DFT results

* isolated system of one neutral phosphorus atom and one neutral barium atom, lowest electronic state found: scalar-relativistic r²SCAN ε_HOMO(R = 0.25 Å) -3.76 eV, ε_HOMO(R = 0.3 Å) -2.90 eV, ε_HOMO(R = 0.35 Å) -2.62 eV, ε_HOMO(R = 0.4 Å) -2.76 eV, ε_HOMO(R = 0.45 Å) -2.99 eV, ε_HOMO(R = 0.5 Å) -4.04 eV
* TiSi2 (Fddd, orthorhombic), isolated [010] nanowire with a diameter of 1.32 nm, made, with a the shortest axis and c the longest, 81 atoms per repeat, as Ti27Si54: DFT (r2SCAN) (remark: partly reconstructed from the ideal cut) mean change in bond length after relaxation, relative to the as-cut structure -0.6 %, largest center-to-center distance between atoms across the nanowire 12.5 angstrom
* fcc Ir(111) with 3.9 Cl atoms per nm², deposited at random and annealed, mean of 2 samples, 102 Å² surface cell: LAK + Boltzmann transport (remark: the same calculation in r2SCAN missed its lab check) diffuse scattering fraction 1 - p (0 for specular scattering) 0.898, one surface's contribution to (ρ − ρ0)d in a thick film 5.32 μΩ cm nm
* gamma-ZrH (P42/mmc): DFT (PBEsol) lattice parameter a 3.191 angstrom, lattice parameter c 4.990 angstrom; vs experiment: a = 3.243, c = 4.948 Å (diffraction)